Computed values

* BiBaLi (space group P-62m): PBE+D3(BJ) incompressibility 29 GPa
* MnFe5Ni6 (space group P4/mmm): MEAM (force field) incompressibility 176 GPa
* FeSi-type CoGe: PBEsol incompressibility 188 GPa
* In5P3Bi2 (space group I-4m2): PBEsol incompressibility 51 GPa
* InBP2 (space group P-4m2): PBEsol incompressibility 100 GPa
* TaCaO3 (space group Pm-3m): PBE incompressibility 189 GPa
* MgSiAs2 (space group R-3m): MACE-MPA-0 (machine-learned potential) incompressibility 74 GPa
* Al2InP3 (space group P3m1), same cell size and shape as InAl2As3: SevenNet-l3i5 (machine-learned potential) incompressibility 42 GPa
* AlN (space group P63/mmc), started as NiAs type: MACE-MPA-0 (machine-learned potential) incompressibility 274 GPa [lab value: AlN (wurtzite, P63mc): bulk modulus 208 GPa (powder, high-pressure XRD)]
* L10 MnAl: PET-OMat-S (machine-learned potential) incompressibility 139 GPa
* In2FBr (space group P4/mmm): PET-MAD-S 1.6 (machine-learned potential) incompressibility 21 GPa
* SnHfGe2O8 (space group I-4): MACE-MPA-0 (machine-learned potential) incompressibility 197 GPa
* SnGe2Se3 (space group P3m1): PET-MAD-S 1.6 (machine-learned potential) (remark: doubtful: it relaxed to a cell whose proportions differ from the given one's by over 8%) incompressibility 28 GPa
* HfSSe (space group P3m1): rev-vdW-DF2 incompressibility 39 GPa
* ordered Si0.5Sn0.5 (space group P63/mmc): PBE incompressibility 59 GPa
* NiCo8W2Ta (space group Pmm2): MACE-MPA-0 (machine-learned potential) incompressibility 252 GPa
* Ti3C2Ta (space group P63/mmc): PET-OMat-S (machine-learned potential) incompressibility 170 GPa
* zinc-blende GaN, under 10 GPa pressure: PBEsol incompressibility 230 GPa [lab value: GaN (wurtzite, P63mc) at ambient pressure: bulk modulus 203 GPa]
* La2Ag4CaCd (space group P4/mmm): MACE-MPA-0 (machine-learned potential) incompressibility 48 GPa
* ordered Mg0.8Hg0.2Te (space group Imm2): PET-MAD-S 1.6+D3(BJ) (machine-learned potential) incompressibility 37 GPa
* B2 CoHf: r2SCAN (remark: not the ground state) incompressibility 153 GPa
* Co3Ti3Ge2Si (space group P-6): PET-OMat-S (machine-learned potential) incompressibility 168 GPa
* SnNiFe2 (space group Ama2): PET-OMat-S (machine-learned potential) incompressibility 115 GPa
* GeTiCSn (space group P3m1): PET-OMat-S (machine-learned potential) incompressibility 82 GPa